First-principles data

Crystal; Space group; System; Theory; Remark; Result; measured
VO2(B); C2/m; (001) surface, 12.3 Å film; revPBE; doubtful: it includes the strain energy of another functional's geometry; surface energy 0.31 J/m²; -
magnesia; -; thin (0001)-oriented layer, thickness ~11 Å, Zn replacing the outermost Mg atoms; LDA; -; electron affinity 3.95 eV; -
tetragonal yttrium dicarbide; -; -; r2SCAN; -; "lattice constant a 3.677 Å; lattice constant c 6.182 Å; density 4.487 g/cm³; mean distance to the nearest neighbour 1.678 Å; shortest distance between two atoms 1.296 Å"; a = 3.664, c = 6.169 Å (CaC2 type, 297 K, neutron diffraction), density = 4.53 g/cm³ (tetragonal, theoretical)
AlInPAs; Pmm2, orthorhombic; neutral vacant Al site, 32 atoms per supercell, pure elements as reference; PW91; doubtful: it includes the strain energy of another functional's geometry; defect formation energy 4.41 eV; -
Sn₂GeSiO₈; I-4, tetragonal; neutral Si-on-Sn antisite defect (4-fold site), 24 atoms per supercell, pure elements as reference; PBEsol; -; defect formation energy -1.04 eV; -
alpha-germanium monoselenide; -; -; rev-vdW-DF2; -; "lattice constant a 11.00 Å; lattice constant b 3.891 Å; lattice constant c 4.381 Å; density 5.368 g/cm³; mean distance to the nearest neighbour 2.589 Å; mean spacing of the layers 5.501 Å"; a = 10.84 Å (orthorhombic layered alpha phase, powder, Pnma setting, X-ray diffraction reference card, on the paper's own axes), density = 5.6 g/cm³
Cu2GaAlO4; P-3m1; (11-20) surface, 7.3 Å film; PBE; doubtful: it includes the strain energy of another functional's geometry; surface energy 1.04 J/m²; -
corundum-type Ti2O3; R-3c; -; PBEsol; -; volume 10.2 Å³ per atom; volume = 10.44 Å³/atom (diffraction)
ReMoNbS₆; Cm, monoclinic; ultrathin sheet, 2L; r2SCAN+D3(BJ); -; hole mass (harmonic mean over directions) 1.430 m_e; -
In2Bi; P-6m2; neutral Bi-on-In antisite (14-fold site), 27-atom cell, Bi-rich; PBE; doubtful: it includes the strain energy of another functional's geometry; defect formation energy 0.38 eV; -
SnHfSi₂O₈; Cm, monoclinic; -; LDA; doubtful: it includes the strain energy of another functional's geometry; energy of formation -2.90 eV per atom; -
ZrHfN₂; P4/mmm, tetragonal; biaxially strained by +1% in the (001) plane; r2SCAN; -; density of states within about 0.4 eV of the Fermi level 0.302 states/eV per atom; -
CuWTi; P3m1, trigonal; neutral W-on-Ti antisite defect, calculated in a cell of 27 atoms; PBE; -; density of states within about 0.4 eV of the Fermi level 1.013 states/eV per atom; -
Ag₃Mg; I4/mmm, tetragonal; (100) slab, 10.2 Å thick layer; PBE; doubtful: it includes the strain energy of another functional's geometry; surface energy 0.91 J/m²; -
HfSiN₂O; P2₁, monoclinic; Bi dopant on a Si site, 1/6 substitution; PBE; -; "net spin moment of the cell 1 μB; largest spin moment on one atom 0.225 μB"; -
VTiO₄; I-4m2, tetragonal; (100) slab, 7.5 Å thick layer; PBE; -; net moment 0.15 μB per atom; -
Co₂Fe₃Mn₃; P-4m2, tetragonal; Ni dopant on a Fe site (next to 4 Fe and 4 Mn), 16.7% Ni-doped; PBEsol; -; "lattice constant a 3.965 Å; lattice constant c 5.604 Å; mean distance from the doped site to its 8 nearest neighbours 2.447 Å; change in volume per atom 0.284 %"; -
iron(III) oxide; R-3c, rhombohedral; (0001) slab, 6.6 Å thick layer; WC; doubtful: it includes the strain energy of another functional's geometry; surface energy 1.37 J/m²; Fe2O3 (haematite, R-3c): mean surface energy = 1.357 J/m² (surface free energy in vacuo)
Ru2Fe2PdNi3; P4mm; -; PBE; -; "density of states within about 0.4 eV of the Fermi level 1.255 states/eV per atom; spin polarisation near the Fermi level -20.32 %; largest spin moment on one atom 2.871 μB"; -
AlGa₂SbAs₂; I-4m2, tetragonal; (100) slab, 6.2 Å thick layer; optB88-vdW; doubtful: it includes the strain energy of another functional's geometry; surface energy 0.72 J/m²; -
Ti2HfCN2; I4/mmm; -; vdW-DF-cx; -; density of states within about 0.4 eV of the Fermi level 0.364 states/eV per atom; -
SiO2; -; (0001) film, about 9 Å thick, with Se for the outermost O; PBE0@PBE; -; calculated smallest direct gap 4.295 eV; -
SnSb₂Te₄; R-3m, rhombohedral; ultrathin sheet, 1-layer; r2SCAN+rVV10; -; electron affinity 4.20 eV; -
NbTaLi₂O₆; R3, rhombohedral; neutral vacant Ta site, 40 atoms per supercell, pure elements as reference; PBEsol; doubtful: it includes the strain energy of another functional's geometry; defect formation energy 17.90 eV; -